Calculated properties

At the r2SCAN meta-GGA level, Sr2AuReO6 in No. 14 shows a formation energy of -2.14 eV per atom. According to HSE06 hybrid DFT, Mg2Ti3O8 in P4332 has a formation energy of -3.10 eV per atom. At the r2SCAN meta-GGA level, Y2Ni6Rh6As8H in No. 1 (NSP calculation) shows a formation energy of -0.57 eV per atom. According to r2SCAN+rVV10, MgHgGe2P4 in No. 82 has a formation energy of -0.20 eV per atom. At the r2SCAN+rVV10 level, Ca4BiO6 in No. 146 shows a formation energy of -2.56 eV per atom. At the r2SCANh level, LiBeAl3Si33C36 in No. 8 shows a formation energy of -0.27 eV per atom. At the r2SCAN meta-GGA level, Ga2HfSe2S2 in No. 164 shows a formation energy of -1.16 eV per atom. According to DFT (PBEsol), Cu2Be3B in R-3m has a formation energy of -0.04 eV per atom. At the r2SCAN+rVV10 level, W6MoSi14N28 in No. 146 shows a formation energy of -1.17 eV per atom. At the r2SCAN meta-GGA level, Mn4GeSi in No. 99 shows a formation energy of -0.23 eV per atom. At the r2SCAN meta-GGA level, Hf3W4C7 in No. 194 shows a formation energy of -0.53 eV per atom. At the r2SCAN meta-GGA level, Zr3MoN6 in No. 206 shows a formation energy of -1.31 eV per atom. According to HSEsol, Zn24Be7SnTe32 in No. 215 has a formation energy of -0.52 eV per atom. At the r2SCAN meta-GGA level, Zr6Sn16RuTaO48 in P-31m shows a formation energy of -2.23 eV per atom. According to r2SCAN+rVV10, BaPdS2 in Cmcm has a formation energy of -1.45 eV per atom. According to r2SCAN+rVV10, S in P3221 has a formation energy of 0.02 eV per atom. In the lab, S (monoclinic, P21/c) shows a formation enthalpy of 0.00311 eV/atom (298 K). According to r2SCAN meta-GGA, KCa2Ta3O10 in No. 11 has a formation energy of -3.18 eV per atom. At the r2SCAN meta-GGA level, Ru4Zn2Si3 in No. 123 shows a formation energy of -0.49 eV per atom. At the r2SCAN meta-GGA level, KNb3O8 in Cmmm shows a formation energy of -2.76 eV per atom. At the DFT (PBEsol) level, Nb2WRe5N12 in P321 shows a formation energy of -0.42 eV per atom. According to r2SCAN meta-GGA, Ni18ZnGa11Al6 in Pm has a formation energy of -0.47 eV per atom. According to r2SCAN meta-GGA, HfTiPb2 in I4/mmm has a formation energy of 0.08 eV per atom. According to r2SCANh, RaCd26S27 in Fm-3m has a formation energy of -0.79 eV per atom. According to r2SCAN meta-GGA, W2Re5CN2 in P-6m2 has a formation energy of -0.14 eV per atom. According to r2SCAN meta-GGA, MgAl2Si10O24 in No. 8 has a formation energy of -3.00 eV per atom. At the r2SCAN meta-GGA level, Hf2Pd2In in No. 136 (NSP calculation) shows a formation energy of -0.69 eV per atom. At the HSE06 hybrid DFT level, CZTS in No. 31 shows a formation energy of -0.58 eV per atom. Experimentally, Cu2ZnSnS4 (I-4) has a formation enthalpy of -467.6 kJ/mol. At the r2SCAN meta-GGA level, NaRh2Al in No. 225 shows a formation energy of -0.25 eV per atom. At the vdW-DF3-opt2 level, WSeS in Pnnm shows a formation energy of -0.73 eV per atom. According to r2SCAN meta-GGA, Cu2NiGe in No. 59 has a formation energy of -0.07 eV per atom. At the HSE06 hybrid DFT level, NaLa23V7O44(PO4) in No. 6 shows a formation energy of -3.28 eV per atom. At the r2SCAN meta-GGA level, Cu15Se8 in P21 shows a formation energy of -0.10 eV per atom.